Simulation summary

Q: What does DFT-PBEsol give for ordered CuGa0.5In0.5O2 (P-3m1, no. 164) (remark: doubtful)?
A: The mean high-frequency relative permittivity is 5.723 and the directionally averaged long-wavelength refractive index is 2.392.

Q: What does MACE-MPA-0 (machine-learned potential) give for PdPt3Se3Te (Pm, no. 6)?
A: The modulus of rigidity (Hill average) is 18.70 GPa and the Young's modulus E in the Hill approximation is 52.32 GPa.

In experiments on unstrained ZnS (zinc blende, F-43m), the band gap is 3.7 eV.
Task: estimate the GLLB-SC result for 10H-zinc monosulfide (+4.5% uniaxial strain along [0001]).
Answer: theoretical Eg 3.1 eV

Q: What does PBE+D3(BJ) give for ordered In0.75Ga0.25Se0.75S0.25 (P3m1, no. 156)?
A: The effective mass of electrons is 0.09 m₀.

Task: estimate the DFT (LDA) result for ZrTi2GeO8 (P2, no. 3) (-1.5% uniaxial strain along [010]) (remark: doubtful).
Answer: mh* (harmonic average over directions) 3.761 m₀

In experiments on Cd0.5Zn0.5S0.5Se0.5 (wurtzite, P63mc), the band gap is 2.45 eV (film, 300 K, optical transmission).
Task: estimate the GW (G₀W₀@PBE) result for CdZnSSe (P3m1).
Answer: theoretical Eg 1.9 eV

Task: estimate the DFT-PBEsol result for TiSi3O8 (Immm, no. 71).
Answer: crystallographic density Dx 4.234 g/cc, nearest-neighbor distance averaged over all atoms 1.789 Å, unit-cell parameter a 5.523 Å, unit cell dimension b 6.025 Å, lattice parameter c 6.132 Å and average distance from the Ti site to its 6 nearest neighbors 1.915 Å

Q: What does DFT-PBEsol give for ordered Ge0.5Si0.5O2 (Fmmm, no. 69) (remark: doubtful)?
A: The mh* (harmonic average over directions) is 1.691 m₀.

Q: What does DFT-PBE give for ordered TiGa0.5Al0.5 (P4/mmm, no. 123) (+0.75% biaxial strain in the (001) plane) (remark: without LO-TO splitting)?
A: The highest optical phonon frequency at Γ is 296 cm^-1.

Q: What does GLLB-SC give for ordered Mg0.25Cd0.5Zn0.25Te (Pm, no. 6) (at 4.5 GPa)?
A: The theoretical minimum direct band gap is 2.104 eV.

Measurements on MnB (Pnma) find a formation enthalpy of -75.3 kJ/mol (298 K).
Q: What does DFT-PBEsol give for FeB-type manganese monoboride (spins ferromagnetic) (remark: doubtful: it includes the strain energy of another functional's geometry)?
A: The E_f is -0.5 eV/atom.

Q: What does RPBE give for ordered In0.75Ga0.25P (R3m, no. 160) (+2% uniaxial strain along [0001])?
A: The volume is 26 Å^3/atom.

Task: estimate the PBE+rVV10L result for Cr3GaB4 (Pmmm, no. 47) (+2.4% biaxial strain in the (001) plane).
Answer: near-Fermi-level density of states (DOS, window half-width ≈ 0.2 eV) 0.596 states/eV per atom, E(ε) − E(0) 15.14 meV per atom and direction-averaged in-plane stress σip (positive for tension) 11.29 GPa

Q: What does PBEsol0 give for ordered ZnS0.4Se0.4Te0.2 (I-4m2, no. 119) (+3% uniaxial strain along [001], other dimensions held)?
A: The theoretical Eg is 2.5 eV.

Task: estimate the PET-MAD-S 1.6+D3(BJ) (machine-learned potential) result for ordered AlSe0.75S0.25 (P3m1, no. 156).
Answer: E_f -0.9 eV/atom

Task: estimate the DFT-PBEsol result for SiMoN2 (P4/mmm, no. 123).
Answer: volume 10 Å^3/atom

Q: What does DFT-r2SCAN give for Sn3Si2Ge5 (R3m)?
A: The near-Fermi-level density of states (DOS, window half-width ≈ 0.2 eV) is 0.041 states/eV per atom.

Q: What does DFT-r2SCAN give for potassium calcium trifluoride fluoroperovskite (Pm-3m, no. 221) (remark: without LO-TO splitting)?
A: The highest optical phonon frequency at Γ is 455 cm^-1.

Task: estimate the DFT-PBE result for fcc titanium (-3% biaxial strain in the (110) plane).
Answer: near-Fermi-level density of states (DOS, window half-width ≈ 0.2 eV) 1.664 states/eV per atom, mean magnitude of the group velocity on the Fermi surface 3.474 10⁵ m/s, E(ε) − E(0) 19.31 meV per atom and direction-averaged in-plane stress σip (positive for tension) -5.351 GPa

Q: What does DFT-PBEsol give for Cr2AlB2 (Cmmm)?
A: The near-Fermi-level density of states (DOS, window half-width ≈ 0.2 eV) is 0.475 states/eV per atom, the direction-averaged Drude plasma frequency is 3.586 eV and the bulk resistivity × MFP, directional mean is 12.58 10⁻¹⁶ Ω m².

Q: What does DFT-PBEsol give for Al3Te4 (Fd-3m, no. 227)?
A: The incompressibility is 52 GPa.

Q: What does DFT-PBE give for GaAl6As7 (R3m, no. 160) (+1.12% shear strain between [0001] and [1-100])?
A: The mh* (harmonic average over directions) is 0.215 m₀, the E(ε) − E(0) is 0.326 meV per atom and the shear stress τ is 0.399 GPa.

Task: estimate the MS2 result for Zr2TiNbC2Si2 (Pmm2, no. 25).
Answer: near-Fermi-level density of states (DOS, window half-width ≈ 0.2 eV) 0.484 states/eV per atom

Q: What does DFT-PBE give for YGaO3 (P3m1, no. 156)?
A: The lowest zone-centre optic mode frequency (negative when imaginary) is 90.23 cm^-1.

Q: What does GW (G₀W₀@PBE) give for InBN2 (R3m, no. 160) (at 8 GPa)?
A: The theoretical Eg is 1.6 eV.

In the lab, Nb2O5 (phase not stated) shows a formation enthalpy of -455.2 kcal/mol, or -2.82 eV/atom (298 K, combustion calorimetry).
Task: estimate the DFT-PBE result for Nb2O5 (I4/mmm) (remark: doubtful: it includes the strain energy of another functional's geometry).
Answer: E_f -2.6 eV/atom

Task: estimate the DFT (LDA) result for ZrGe3O8 (C222) (remark: doubtful: it includes the strain energy of another functional's geometry).
Answer: E_f -2.3 eV/atom

Task: estimate the DFT-PBEsol result for willemite-II trisilicon tetranitride (I-43d, no. 220) (+1.5% uniaxial strain along [111], other dimensions held) (remark: doubtful).
Answer: mh* (harmonic average over directions) 1.308 m₀

Task: estimate the DFT-PBEsol result for Pb7SeTe6 (C2/m, no. 12) (+0.8% biaxial strain in the (001) plane).
Answer: E(ε) − E(0) 0.977 meV per atom and direction-averaged in-plane stress σip (positive for tension) 0.602 GPa

Q: What does DFT (LDA) give for PbGeO2 (Cm, no. 8) (remark: doubtful)?
A: The mh* (harmonic average over directions) is 2.240 m₀.

Q: What does DFT-PBEsol give for TiNbO4 (Cmmm)?
A: The near-Fermi-level density of states (DOS, window half-width ≈ 0.2 eV) is 0.587 states/eV per atom.

Q: What does DFT-PBE give for Au2HgIn (P-6m2) (at 0.5 GPa)?
A: The volume is 23 Å^3/atom.